Calculated properties

At the PET-OMAD-S (machine-learned potential) level, MgZn2S3 (P3m1, no. 156) (remark: without LO-TO splitting) shows a top zone-centre optical mode of 407 cm⁻¹.

At the DFT (r2SCAN) level, D022-Mn3Ga (I4/mmm) (-1% uniaxial strain along [001]) shows a theoretical band-gap energy of 0.0 eV. Measurements on unstrained Mn3Ga (tetragonal DO22, I4/mmm) find a band gap of 0 eV (a metal, no gap).

According to DFT (r2SCAN), B3PAsSb (Cm, no. 8) has a density of 5.035 g cm⁻³, a mean nearest-neighbor separation of 2.029 Å, an a-axis length of 11.38 Å, a b-axis lattice constant of 3.426 Å, a unit-cell parameter c of 4.866 Å and a β angle of the conventional unit cell of 115.3 degrees.

At the DFT (PBEsol) level, Ag2CoAl3 (P4/mmm) shows an average volume per atom of 14 A^3/atom.

At the PET-MAD-S 1.6 (machine-learned potential) level, TiTaAgAl (Pmmm, no. 47) shows a bulk elastic modulus of 132 GPa.

At the DFT (r2SCAN) level, Nb4Cu (Fmmm, no. 69) shows a density of 8.598 g cm⁻³, a mean nearest-neighbor separation of 2.714 Å, an a-axis length of 3.419 Å, a b-axis lattice constant of 4.321 Å, a unit-cell parameter c of 22.76 Å and an average Cu-site bond length (14 nearest neighbors) of 2.899 Å.

At the DFT (r2SCAN) level, Sc2CoAg (P4/mmm, no. 123) shows a DOS within ~0.2 eV of E_F of 0.595 states/eV per atom, a Fermi velocity averaged over the Fermi surface of 4.742 10⁵ m/s, a spin polarisation of the electronic states near the Fermi level of 18.99 % and a maximum local spin moment of 1.381 Bohr magnetons.

According to DFT (PBEsol), In4Al3As2Sb5 (R3m) (+2% uniaxial strain along [0001]) has an average volume per atom of 31 A^3/atom.

According to DFT (PBEsol), CuZn2GaTe4 (I-42m, no. 121) (+0.8% biaxial strain in the (100) plane) has an elastic strain energy of 0.746 meV/atom and an average of the two in-plane principal stresses (tension taken as positive) of 0.543 GPa.

At the hybrid DFT (HSE06) level, triiron silicide (Fe3Si) (Fm-3m, no. 225) (-2.4% uniaxial strain along [110]) shows a theoretical band-gap energy of 0.0 eV. Measurements on unstrained Fe3Si (Fm-3m) find a band gap of 0 eV (metallic, no gap).

According to MACE-MPA-0 (machine-learned potential), LiScCuAl (F-43m, no. 216) has a polycrystalline shear modulus in the Voigt-Reuss-Hill approximation of 61.31 GPa, an E_Hill of 144.2 GPa, a C11 of 134.6 GPa, a C12 of 43.88 GPa, a C44 of 75.01 GPa and a Poisson's ratio (Voigt–Reuss–Hill average) of 0.176.

At the PET-MAD-S 1.6 (machine-learned potential) level, ordered Cd0.8Hg0.2S0.8Se0.2 (R3m, no. 160) shows an average volume per atom of 26 A^3/atom.

At the DFT (LDA) level, MnCo5Sb (P4/mmm, no. 123) (remark: doubtful: the cells may be in different spin or electronic states, so their differences needn't come from the stated change) shows a net magnetic moment μ of 0.1 μ_B/atom.

At the hybrid DFT (HSE06) level, Ba2OPo (P4/nmm, no. 129) shows a lowest optical phonon frequency at Γ (imaginary shown as negative) of 31.37 cm⁻¹.

According to rVV10, ordered CaOBr0.5Cl0.5 (C2/m, no. 12) has an E_form of -2.3 eV atom⁻¹.

According to PET-OMat-S (machine-learned potential), Sn3MgSSe3 (R3m, no. 160) (remark: without LO-TO splitting) has a top zone-centre optical mode of 242 cm⁻¹.

At the DFT (r2SCAN) level, CaScGe2 (Amm2) (on the lattice of YScGe2) shows a DOS within ~0.2 eV of E_F of 0.574 states/eV per atom, a Fermi velocity averaged over the Fermi surface of 3.690 10⁵ m/s, a direction-averaged Drude plasma frequency of 3.373 eV and a ρ_0λ averaged over transport directions of 18.21 10⁻¹⁶ Ω m².

At the DFT (LDA) level, NaC2O2 (C2/m, no. 12) (remark: doubtful: it relaxed to a cell whose proportions differ from the given one's by over 8%) shows an average volume per atom of 12 A^3/atom.

According to DFT (PBEsol), LiGaTe2 (P-4m2) (remark: without LO-TO splitting) has a top zone-centre optical mode of 353 cm⁻¹. As measured, LiGaTe2 (I-42d) has a highest zone-centre phonon of 340 cm⁻¹ (Raman and infrared spectra).

At the BLYP+SOC level, Ti3MoSi2 (P4/mmm, no. 123) (remark: doubtful: it includes the strain energy of another functional's geometry) shows an E_form of -0.3 eV atom⁻¹.

According to DFT (PBEsol), InGa2S2 (R3m, no. 160) has a DOS within ~0.2 eV of E_F of 0.266 states/eV per atom.

According to hybrid DFT (HSE06), Sc2RhNi (P4/mmm, no. 123) (on the lattice of Sc2RhPd) has a DOS within ~0.2 eV of E_F of 0.402 states/eV per atom and a Fermi velocity averaged over the Fermi surface of 6.347 10⁵ m/s.

At the PET-OMat-S (machine-learned potential) level, AgCr4NiTe8 (F-43m) (remark: without LO-TO splitting) shows a top zone-centre optical mode of 234 cm⁻¹.

At the DFT (PBEsol) level, Sr2Ir2GaSi (P4mm, no. 99) (on the lattice of Sr2Ir2GaGe) shows a DOS within ~0.2 eV of E_F of 0.479 states/eV per atom, a direction-averaged Drude plasma frequency of 3.256 eV, a Drude plasma frequency for light polarized in the basal plane of 3.137 eV, an intraband plasma frequency ω_p (E ∥ c) of 3.481 eV, a ρ_0λ averaged over transport directions of 21.06 10⁻¹⁶ Ω m² and an in-plane ρλ product of 22.13 10⁻¹⁶ Ω m².